Calculated properties

When unstrained MnAlGe (P4/nmm) is measured, the ordered moment is 1.4 μB (powder, for Mn, neutron diffraction). Within GGA-PBEsol, C38-type manganese aluminum germanide (uniaxially strained by -2% along [001]) is found to have a density of states within about 0.2 eV of the Fermi energy of 0.586 states/eV per atom, a spin polarisation near the Fermi level of -60.72 %, a maximum spin magnetic moment on a single atom of 1.701 μB, an energy difference ΔE with respect to the unstrained lattice of 4.495 meV per atom and a uniaxial tensile stress (negative in compression) of -4.644 GPa.

TiGeAs (I4mm) was studied in GGA-PBEsol (remark: without LO-TO splitting), where its ω$_{max}$(Γ) equals 252 1/cm.

Na$_{2}$HgSiTe$_{4}$ (I-42m) was studied in MACE-MPA-0 (machine-learned potential), where its lowest zone-centre optic mode frequency (negative when imaginary) equals 25.17 1/cm.

CsAlSi (P6$_{3}$/mmc) was studied in PET-OMAD-S (machine-learned potential), where its G$_{VRH}$ equals 19.65 GPa, its E$_{Hill}$ equals 48.27 GPa, its elastic constant C$_{11}$ equals 85.97 GPa, its elastic constant C$_{12}$ equals 25.98 GPa, its elastic constant C$_{13}$ equals 7.04 GPa and its elastic constant C$_{33}$ equals 39.95 GPa.

Experimentally, unstrained CaSnO3 (R-3) has a = 5.487, c = 15.287 Å (diffraction). Experimentally, unstrained CaSnO3 (perovskite type, Pnma) has a density of 5.572 g/cm³ (X-ray cell volume). CaSnO3 (R-3) (-2% biaxial strain in the (0001) plane) was studied in r²SCAN, where its unit cell dimension a equals 5.392 Å, its c lattice constant equals 15.58 Å, its crystallographic density D$_{x}$ equals 5.251 g/cm^3, its average nearest-neighbor distance equals 2.083 Å, its shortest bond length from O to its first coordination sphere equals 2.038 Å and its distance from oxygen to the furthest atom in its first coordination sphere equals 2.448 Å.

As measured, PtGe (Pnma) has a volume of 16.08 Å³/atom (diffraction). Within BLYP, platinum monogermanide (P3m1) is found to have an atomic volume of 21.0 Å³ per atom.

Within r²SCAN+SOC, Lu2Rh2Sb (Immm) (on the lattice of La2Rh2Sb) is found to have a density of states within about 0.2 eV of the Fermi energy of 0.457 states/eV per atom.

Within LDA, PtMo2S3Se3 (P3m1) is found to have an atomic volume of 18.4 Å³ per atom.

SrNi2Si2N (I4/mmm) was studied in r²SCAN-L, where its E$_{f}$ equals -0.78 eV atom⁻¹.

MgNbCu$_{4}$ (F-43m) was studied in HSE, where its E$_{f}$ equals 0.15 eV atom⁻¹.

NaPbH (P2$_{1}$/m) was studied in GGA-PBEsol, where its atomic volume equals 21.9 Å³ per atom.

TiIrGe (P6$_{3}$/mmc) was studied in r²SCAN+D3(BJ)+SOC (remark: doubtful), where its density of states within about 0.2 eV of the Fermi energy equals 0.555 states/eV per atom.